Simulation summary

Calculations on HfPtS₄ (#10) with HSE06@PBE (remark: doubtful: the cell's symmetry or starting geometry may have kept it from a lower structure) yield a calculated band gap of 1.44 eV. Calculations on TiCoSi (#157) with r2SCAN yield a density of states within about 0.4 eV of the Fermi level of 0.625 states/eV per atom. Calculations on CuAgCr₂Ti₂S₈ (#44) with MACE-MPA-0 (machine-learned potential) yield a formation energy of -0.86 eV per atom. Calculations on a sheet of AlGa₂N₃ (#42) (3 layers) with rVV10 yield an ionization energy of 5.58 eV. In the lab, BaS2 (C2/c) shows a band gap of 2.72 eV (nanostructure, diffuse reflectance). Calculations on the (001) surface plane of BaS₂ (barium disulfide) (#63) (12.0 Å film) with PBE+D3(BJ) yield a calculated band gap of 0.69 eV. With r2SCAN, we obtain for Nb₂WVO₈(010) (#35) (6.8 Å film) (remark: not the ground state) a magnetic moment of 0.25 μB per atom. With PBEsol, we obtain for InCu₃O₂(0001) (#166) (13.0 Å film) an electron affinity of 4.13 eV. With r2SCAN+SOC, we obtain for a neutral Ta vacancy in C15 TaV2 (Fd-3m) (24-atom cell) (remark: doubtful) a density of states within about 0.4 eV of the Fermi level of 1.119 states/eV per atom. With PBEsol+D3(BJ), we obtain for the (11-20) surface of Mg4AlSb (R-3m) (7.0 Å film) a work function of 3.95 eV. With PET-MAD-S 1.6 (machine-learned potential), we obtain for NbW₃ (#225) a formation energy of -0.04 eV per atom. Calculations on a silicon dopant on a carbon site (Si(C)) in ordered Ta₀.₅Nb₀.₅C (#166) (1 in 14) with r2SCAN yield a density of states within about 0.4 eV of the Fermi level of 0.315 states/eV per atom. Calculations on ordered Ga₀.₂Al₀.₈P(100) (#44) (7.7 Å film) with LDA yield an electron affinity of 4.50 eV. With PW91, we obtain for the (11-20) surface of C3Si (R3m) (5.7 Å film) an ionization energy of 5.00 eV. With LDA, we obtain for InGaBN₃ (#176) a hole mass (harmonic mean over directions) of 1.367 m_e. In the lab, HfSiO4 (I41/amd) shows a volume of 10.73 Å³/atom (diffraction). Calculations on zircon-type hafnium orthosilicate with LDA yield a volume of 10.5 Å³ per atom. Calculations on O3-sodium cobalt oxide (#166) with r2SCANh yield a calculated widest gap near the Fermi level of 3.277 eV and a calculated gap between filled and empty levels of 3.277 eV. With PET-OMat-S (machine-learned potential), we obtain for NaTl-type LiZn(111) (#227) (7.1 Å film) a surface energy of 0.67 J/m². With PBEsol, we obtain for ferroelectric lithium tantalate(112̄0) (7.7 Å film) an ionization energy of 7.03 eV. Calculations on ordered Hg₀.₅Zn₀.₅S(112̄0) (#156) (7.9 Å film) with HSEsol yield a calculated smallest direct gap of 2.483 eV. Calculations on BiSbTe₂Se (#160) with PBE0+D3(BJ)-ATM (remark: doubtful: it includes the strain energy of another functional's geometry) yield an energy of mixing from BiSbTe3 and BiSbSe3 in the R3m structure of 5.285 meV/atom. With PBEsol, we obtain for Cs₂CrS₂ (#72) a formation energy of -0.86 eV per atom. With PBEsol, we obtain for Zr₄CN(010) (#65) (11.5 Å film) a work function of 3.23 eV. With PW91, we obtain for RuIr₃Si₈ (#65) a density of states within about 0.4 eV of the Fermi level of 0.430 states/eV per atom. Calculations on a tellurium dopant on a phosphorus site (Te(P)) in ordered AlP₀.₅As₀.₅ (#156) (under +1.2% of biaxial strain in the (0001) plane, 1 in 9) with PBEsol+D3(BJ) (remark: doubtful: it includes the strain energy of another functional's geometry) yield a substitution energy of 1.12 eV.